* Lu$_{2}$Ge$_{2}$O$_{7}$ (lutetium digermanate) [C2/m], using the Lu$_{2}$Si$_{2}$O$_{7}$ cell parameters: PBEsol (remark: without LO-TO splitting) highest zone-center phonon frequency 1006 cm⁻¹
* Hf$_{2}$SnSiO$_{8}$ [Cmm2]: PBEsol (remark: without LO-TO splitting) highest zone-center phonon frequency 806 cm⁻¹
* InAsS [P2$_{1}$/m]: r2SCAN (remark: without LO-TO splitting) highest zone-center phonon frequency 293 cm⁻¹
* MgLaIr2Ge2 [P-3m1]: SevenNet-l3i5 (machine-learned potential) (remark: without LO-TO splitting) highest zone-center phonon frequency 244 cm⁻¹
* CdInAsS [R3m]: PBEsol (remark: without LO-TO splitting) highest zone-center phonon frequency 272 cm⁻¹
* W$_{2}$IrNi [Pmm2], uniaxially strained by +3% along [100], zero transverse strain: PBEsol (remark: without LO-TO splitting) highest zone-center phonon frequency 219 cm⁻¹
* CsNaLi$_{2}$Sn$_{2}$S$_{4}$ [Cm]: MACE-MPA-0 (machine-learned potential) (remark: without LO-TO splitting) highest zone-center phonon frequency 413 cm⁻¹
* Ba$_{2}$Sc$_{2}$O$_{5}$ [P4/mmm], at 3 GPa: r2SCAN (remark: without LO-TO splitting) highest zone-center phonon frequency 761 cm⁻¹
* ordered Ge$_{2.5}$Si$_{0.5}$N$_{4}$ [F$\bar{4}$3m], -0.75% (111) biaxial strain: r2SCAN (remark: without LO-TO splitting) highest zone-center phonon frequency 901 cm⁻¹
* CS$_{2}$ (carbon bisulfide) [Cmce], at 1.5 GPa: HSE06+D3 (remark: without LO-TO splitting) highest zone-center phonon frequency 1596 cm⁻¹ [experiment: CS2 (Cmce) at ambient pressure: highest zone-centre phonon = 1530 cm⁻¹ (ATR infrared)]
* ordered Hf$_{0.5}$Zr$_{0.5}$O$_{2}$ [Pmn2$_{1}$], uniaxial strain ∥ [100]: -3%: r2SCAN (remark: without LO-TO splitting) highest zone-center phonon frequency 707 cm⁻¹
* CaAl$_{2}$Si$_{2}$O$_{8}$ (CAS2) [P$\bar{3}$]: PET-OMAD-S (machine-learned potential) (remark: without LO-TO splitting) highest zone-center phonon frequency 1146 cm⁻¹
* Be4Se3O [P-43m]: r²SCAN+D4 (remark: without LO-TO splitting) highest zone-center phonon frequency 661 cm⁻¹
* MgTa2Ti [P4/mmm]: PBEsol (remark: without LO-TO splitting) highest zone-center phonon frequency 250 cm⁻¹
* YScCu2O2Te2 [P4mm]: MACE-MPA-0 (machine-learned potential) (remark: without LO-TO splitting) highest zone-center phonon frequency 458 cm⁻¹
* ordered MgS$_{0.25}$Se$_{0.75}$ [Pm$\bar{3}$m], uniaxial strain ∥ [110]: +1.6%: r2SCAN (remark: without LO-TO splitting) highest zone-center phonon frequency 244 cm⁻¹
* CaCo$_{2}$SiSb [I4mm]: HSE06 (remark: without LO-TO splitting) highest zone-center phonon frequency 387 cm⁻¹
* LuInSb2O8 [Cm]: PBEsol (remark: without LO-TO splitting) highest zone-center phonon frequency 843 cm⁻¹
* Ta$_{2}$NiAl$_{3}$ [P6$_{3}$/mmc]: EAM (force field) (remark: doubtful: it relaxed to a cell whose proportions differ from the given one's by over 8%; without LO-TO splitting) highest zone-center phonon frequency 448 cm⁻¹
* MgInZr$_{8}$Ag$_{2}$ [I4/mmm], using the MgInZr$_{8}$Cu$_{2}$ cell parameters: r2SCAN (remark: without LO-TO splitting) highest zone-center phonon frequency 280 cm⁻¹
* CdAlPS [R3m]: PBEsol (remark: without LO-TO splitting) highest zone-center phonon frequency 422 cm⁻¹
* rocksaline MgMoN$_{2}$, shear strain of +4.5% between the [0001] and [11$\bar{2}$0] directions: PBEsol (remark: without LO-TO splitting) highest zone-center phonon frequency 791 cm⁻¹
* Rb$_{2}$LaBiS$_{4}$ [P2/m]: r2SCAN (remark: without LO-TO splitting) highest zone-center phonon frequency 257 cm⁻¹
* WGe$_{2}$ (tungsten digermanide) [I4/mmm]: r2SCAN (remark: without LO-TO splitting) highest zone-center phonon frequency 272 cm⁻¹
* TiSnPtS$_{6}$ [R3]: rVV10 (remark: without LO-TO splitting) highest zone-center phonon frequency 318 cm⁻¹
* ordered TaGe$_{0.25}$Sn$_{0.75}$ [Cmmm]: r2SCAN (remark: without LO-TO splitting) highest zone-center phonon frequency 214 cm⁻¹
* MgCdSnS$_{3}$ [P3m1]: HSE06 (remark: without LO-TO splitting) highest zone-center phonon frequency 300 cm⁻¹
* WAl [Fd$\bar{3}$m]: vdW-DF2 (remark: without LO-TO splitting) highest zone-center phonon frequency 313 cm⁻¹
* CdSnSe$_{2}$ [P4/mmm], using the CdHgSe$_{2}$ cell parameters: WC (remark: without LO-TO splitting) highest zone-center phonon frequency 167 cm⁻¹
* AuRhS$_{2}$ [R$\bar{3}$m]: SevenNet-l3i5 (machine-learned potential) (remark: without LO-TO splitting) highest zone-center phonon frequency 442 cm⁻¹
* Ti$_{2}$TaRh [P4/mmm]: HSE06 (remark: without LO-TO splitting) highest zone-center phonon frequency 296 cm⁻¹
* CaRhN [P4/mmm]: rev-vdW-DF2 (remark: without LO-TO splitting) highest zone-center phonon frequency 825 cm⁻¹